First-principles data

rhombohedral HfZr$_2$S$_3$Se$_3$ (R3), uniaxial strain ∥ [11$\bar{2}$0]: -0.5% / HSE06+D3(BJ) / calculated lowest direct band-gap energy E$_{dir}$: 2.072 eV
cubic La$_3$Cu$_3$Bi$_4$ (I$\bar{4}$3d), +2% [110] uniaxial strain, lateral dimensions fixed / hybrid DFT (HSE06) / calculated lowest direct band-gap energy E$_{dir}$: 0.554 eV
tetragonal Mg$_2$GeTe$_4$ (I$\bar{4}$2m) / GW (G0W0@PBE) / calculated lowest direct band-gap energy E$_{dir}$: 2.462 eV
monoclinic KC$_2$N$_2$I (C2/m), uniaxial strain ∥ [010]: +1% / DD-RSH-CAM / calculated lowest direct band-gap energy E$_{dir}$: 8.122 eV
In4Al3As4P3 (R3m), at 1.5 GPa / SCAN / calculated lowest direct band-gap energy E$_{dir}$: 0.885 eV
Ca2AuO2I (R-3m) / rSCAN / calculated lowest direct band-gap energy E$_{dir}$: 3.105 eV
orthorhombic C$_2$H$_6$Cl$_5$TaSe (Cmc2$_1$) / HSE06+D3(BJ) / calculated lowest direct band-gap energy E$_{dir}$: 3.246 eV / m$_h$* (harmonic average over directions): 3.997 mₑ
monoclinic AlGa$_3$S$_4$I$_4$ (Cm) / r2SCAN+D3(BJ) / calculated lowest direct band-gap energy E$_{dir}$: 1.626 eV
In2Ge2O7 (Fd-3m), +1.5% biaxial strain in the (111) plane, other dimensions held / hybrid DFT (HSE06) / calculated lowest direct band-gap energy E$_{dir}$: 2.892 eV / strain energy E$_s$: 6.604 meV per atom / average of the two in-plane principal stresses (tension taken as positive): 6.993 GPa [lab value: unstrained In2Ge2O7 (C2/m): band gap 4.43 eV]
trigonal NaCaScF$_6$ (P3), in the unit cell of NaCaYF$_6$ / hybrid DFT (HSE06) / calculated lowest direct band-gap energy E$_{dir}$: 8.511 eV
triclinic PdO$_2$F$_2$ (P$\bar{1}$), at 1 GPa / evGW0@PBEsol / calculated lowest direct band-gap energy E$_{dir}$: 2.818 eV
9R-BaGeO$_3$ / DSH / calculated lowest direct band-gap energy E$_{dir}$: 5.441 eV
Ti3PtS8 (R-3m), at 3 GPa / HSE06+D3(BJ) / calculated lowest direct band-gap energy E$_{dir}$: 0.588 eV
rhombohedral SrPtBr$_6$ (R$\bar{3}$m) / DD-RSH-CAM / calculated lowest direct band-gap energy E$_{dir}$: 2.482 eV
AgGaS2 (P3m1), on the lattice of AgAlS2 / DFT (PBEsol) / calculated lowest direct band-gap energy E$_{dir}$: 1.099 eV [lab value: unstrained AgGaS2 (chalcopyrite, I-42d): band gap 2.68 eV]
orthorhombic CS$_2$ (Pbcn) / HSE12s / calculated lowest direct band-gap energy E$_{dir}$: 4.081 eV / m$_h$* (harmonic average over directions): 1.370 mₑ
orthorhombic Ag$_2$PbSSe$_2$ (Cmc2$_1$), in the unit cell of Ag$_2$SnSSe$_2$ / rSCAN (remark: doubtful: the gap is so narrow that the bands may be crossed or inverted) / calculated lowest direct band-gap energy E$_{dir}$: 0.019 eV
α-AgGaO$_2$ (R$\bar{3}$m), uniaxial strain ∥ [0001]: +0.8% / DSH / calculated lowest direct band-gap energy E$_{dir}$: 3.814 eV [lab value: unstrained AgGaO2 (Pna21): band gap 2.2 eV (powder)]
B-Ta$_2$O$_5$ (C2/c), uniaxial strain ∥ [100]: +1.5% / CAM-B3LYP / calculated lowest direct band-gap energy E$_{dir}$: 7.912 eV [lab value: unstrained Ta2O5 (Amm2): band gap 4.0 eV (powder, diffuse reflectance)]
KTlCl4 (I41/a), +4.5% biaxial strain in the (100) plane, other dimensions held / hybrid DFT (HSE06) / calculated lowest direct band-gap energy E$_{dir}$: 3.892 eV / strain energy E$_s$: 6.774 meV per atom / average of the two in-plane principal stresses (tension taken as positive): 0.733 GPa
ordered Cu2CdGeSe0.5S0.5Te3 (Cm, No. 8), -1.5% biaxial strain in the (001) plane / B3PW91 / calculated lowest direct band-gap energy E$_{dir}$: 0.944 eV
Rb2CdGeSe4 (I-4), +4.5% shear strain between [100] and [001] / evGW0@r2SCAN / calculated lowest direct band-gap energy E$_{dir}$: 3.136 eV
trigonal RbLiTiF$_6$ (P312) / hybrid DFT (HSE06) / calculated lowest direct band-gap energy E$_{dir}$: 7.296 eV
tetragonal BeCu$_2$GeS$_4$ (I$\bar{4}$) / TASK / calculated lowest direct band-gap energy E$_{dir}$: 1.934 eV
Li5PS4Cl2 (Amm2), -4.5% uniaxial strain along [010] / DFT-LDA / calculated lowest direct band-gap energy E$_{dir}$: 2.458 eV
CsCuBr3 (I4/mmm), +0.8% uniaxial strain along [001] / hybrid DFT (HSE06) / calculated lowest direct band-gap energy E$_{dir}$: 0.741 eV / strain energy E$_s$: 0.154 meV per atom / tension-positive uniaxial stress: 0.125 GPa
monoclinic Si$_3$C$_4$ (C2/m), [100], [010] shear strain component = +1.5% / GFN1-xTB (tight binding) / calculated lowest direct band-gap energy E$_{dir}$: 1.813 eV
orthorhombic CH$_4$N$_2$O (Pnma) / PBE0 / calculated lowest direct band-gap energy E$_{dir}$: 7.642 eV
ScAl3C3 (P63/mmc) / DFT (r2SCAN) / calculated lowest direct band-gap energy E$_{dir}$: 1.722 eV
rhombohedral CeOI$_2$ (R3m) / rev-vdW-DF2 / calculated lowest direct band-gap energy E$_{dir}$: 0.226 eV
monoclinic ordered PbS$_{0.75}$Te$_{0.25}$ (C2/c) / hybrid DFT (HSE06) / calculated lowest direct band-gap energy E$_{dir}$: 0.801 eV
hexagonal SbCl$_5$ (P6$_3$/mmc), at 0.5 GPa / DD-RSH-CAM / calculated lowest direct band-gap energy E$_{dir}$: 4.836 eV